| formula | space group | functional | mean atomic volume [Å^3/atom] | experiment |
|---|---|---|---|---|
| AsCu3S3 | R3c, No. 161 | r2SCAN+rVV10 | 18 | - |
| DyPdAgZn | F-43m | DFT-PBEsol | 18 | - |
| BaCs3K2Ni6O12 | P-1, No. 2 | r2SCAN+U | 17 | - |
| GePt2Te | Pmc21, No. 26 | r2SCAN+rVV10 | 20 | - |
| Ru9Pd7As48 | R-3 | DFT-r2SCAN | 20 | - |
| BaNi4O8 (barium nickel oxide) | P-3m1, No. 164 | r2SCAN+U | 13 | - |
| YIn5N6 (yttrium indium nitride) | P31m, No. 157 | DFT-r2SCAN | 16 | - |
| SrO2 (strontium oxide) | Immm, No. 71 | DFT-r2SCAN | 15 | SrO2 (I4/mmm): volume 13.76 Å³/atom (diffraction) |
| Ag2MgGeO4 | I-4 | DFT-r2SCAN | 14 | - |
| tetragonal BCr | I41/amd, No. 141 | DFT-PBEsol | 8 | BCr (Cmcm): volume 8.50 Å³/atom (diffraction) |
| SrZnBiH | P4/nmm | DFT-HSE06 | 23 | - |
| ZnMoO2 (zinc molybdenum oxide) | P42/mmc, No. 131 | r2SCAN+U | 13 | - |
| GeMg4S6Sn | P-3m1, No. 164 | HSE06+D3 | 18 | - |
| intermetallic CaLaGa4 | P6/mmm, No. 191 | vdW-DF-cx | 23 | - |
| Ag2PbO2 (silver lead oxide) | C2/c, No. 15 | DFT-HSE06 | 18 | volume 17.30 Å³/atom (diffraction) |
| V2MnFe5 | P4/mmm | DFT-r2SCAN | 12 | - |
| HgSn2Ge4SiAs2 | I-4m2 | DFT-r2SCAN | 26 | - |
| Ta3Ge (tantalum germanide) | Pnma, No. 62 | DFT-r2SCAN | 17 | - |
| Cs3BiSe3 (cesium bismuth selenide) | P213, No. 198 | r2SCAN+rVV10 | 42 | - |
| Bi2SnS4 (bismuth tin sulfide) | Pnma, No. 62 | DFT-r2SCAN | 26 | - |
| Zn16SnP12 (zinc tin phosphide) | C2/c, No. 15 | DFT-r2SCAN | 19 | - |
| hübnerite (MnO4W) | - | r2SCAN+U | 12 | volume 11.58 Å³/atom (diffraction) |
| BeGeNi5Si | Amm2, No. 38 | DFT-r2SCAN | 10 | - |
| BiInO3 (bismuth indium oxide) | R3c, No. 161 | r2SCAN+rVV10 | 14 | BiInO3 (Pna21): volume 13.99 Å³/atom (diffraction) |